Calculated properties

compound & symmetry & system & method & remark & result & lab value \\
\hline
Ca2HfSnO6 & Amm2, No. 38 & - & r²SCANh & - & theoretical energy gap 4.5 eV & - \\
CuGaSSe & P3m1 & +1.5% uniaxial strain along [0001] & PET-MAD-S 1.6 (machine-learned potential) & - & average volume per atom 21 A^3/atom & - \\
MgInAlO4 & R3m, No. 160 & +1.5% uniaxial strain along [0001], other dimensions held & GGA-PBEsol & - & theoretical energy gap 2.5 eV & - \\
α-calcium difluoride & - & +3% uniaxial strain along [001] & PBE+D2 & - & average ε∞ 2.275 & unstrained CaF2 (fluorite, Fm-3m): electronic permittivity = 2.06 (above 10^12 Hz) \\
Zr2Ti3N5 & C2/m & - & rVV10 & doubtful: it includes the strain energy of another functional's geometry & ΔEf -1.7 eV/atom & - \\
NaLiB2O4 & C2 & - & LAK & doubtful: it includes the strain energy of another functional's geometry & energy relative to the I-4 ordering with 100% unlike pairs -1.075 meV atom⁻¹ & - \\
BiSbSe3 & - & sheet & PBE+D3 & - & theoretical energy gap 0.6 eV & - \\
tetragonal germanium oxide & - & +1% biaxial strain in the (001) plane & revTPSS & - & average volume per atom 9 A^3/atom & unstrained GeO2 (P42/mnm): volume = 9.26 Å³/atom (diffraction) \\